First-principles data

r²SCAN+D3(BJ)-ATM gives Ga$_{2}$GeO$_{6}$Zn (R3) an atomic volume of 10 Å³/atom.
r²SCAN predicts that Pd$_{3}$Te$_{2}$ (R32) has a ρ$_{0λ}$ along c of 21.45 10⁻¹⁶ Ω m².
r²SCAN predicts that WZ InP (uniaxial strain ε = +0.5% along [1-100]) has a theoretical band gap E$_{g}$ of 1.1 eV. As measured, InP (P63mc) has a band gap of 1.42 eV (nanostructure, 300 K, photoluminescence).
HSE gives AuIn$_{3}$Sb$_{4}$ (I-42m) (same cell size and shape as In$_{3}$GaSb$_{4}$) a theoretical band gap E$_{g}$ of 0.0 eV.
GGA-PBEsol predicts that CsK2Br3 (I4/mmm) has a shear modulus (VRH average) of 6.73 GPa, a VRH-averaged elastic modulus E of 17.36 GPa, a total-energy difference E − E_P-3m1 of 17.03 meV/atom, an isotropic Poisson ratio (VRH) of 0.291 and a longitudinal sound velocity v$_{l}$ (polycrystalline) of 2.691 km/s.
r²SCAN predicts that double perovskite Ba$_{2}$CaO$_{6}$W (Fm-3m) has an a of 8.405 Å, a density of 6.651 g/cm^3 and an average nearest-neighbor distance of 2.170 Å. Experimentally, it has a = 8.388 Å.
HSE predicts that B$_{2}$O$_{6}$SiSr (R-3) (same cell size and shape as CaB$_{2}$SiO$_{6}$) has a theoretical band gap E$_{g}$ of 7.6 eV.
PET-OMat-S (machine-learned potential) predicts that Cu$_{4}$Ti$_{3}$ (I4/mmm) (biaxially strained by +2% in the (001) plane) has an atomic volume of 14 Å³/atom. Experimentally, unstrained Cu4Ti3 (I4/mmm) has a volume of 13.86 Å³/atom (diffraction).
PBE0 predicts that Al$_{2}$AsSb (P3m1) (biaxially strained by -0.5% in the (0001) plane) has a theoretical band gap E$_{g}$ of 1.6 eV.
r²SCAN predicts that BeCd4Se5 (I-4) has an a of 9.342 Å, a c of 5.953 Å, a density of 5.456 g/cm^3 and an average nearest-neighbor distance of 2.451 Å.
r²SCAN gives CdSe$_{2}$Sn (P4/mmm) a density of 6.469 g/cm^3, an average nearest-neighbor distance of 2.923 Å, an a of 4.133 Å, a c of 5.846 Å and a ⟨d⟩ from the Sn site to its 6 NNs of 2.923 Å.
r²SCAN gives Cd2GeSe4 (I-42m) an atomic volume of 29 Å³/atom.
HISS gives RuTiAl (I4mm) an electronic DOS in a window of about ±0.4 eV centered on the Fermi energy of 0.196 states/eV per atom, a degree of spin polarisation around E$_{F}$ of 82.61 %, an ω$_{max}$(Γ) of the simulation cell of 414.1 cm^-1, a largest local spin magnetic moment μ$_{spin}$ of 0.748 Bohr magnetons and a ΔH$_{mix}$ relative to RuAl$_{2}$ (I4/mmm) and RuTi$_{2}$ (I4/mmm) of -14.61 meV/atom.
HSE gives RhV (P2/m) a theoretical band gap E$_{g}$ of 0.0 eV.
GGA-PBEsol gives I$_{3}$In$_{2}$Na (Immm) a static k value of 17.
GGA-PBEsol gives Br$_{8}$HfTh (I-4m2) a bulk modulus K of 37 GPa.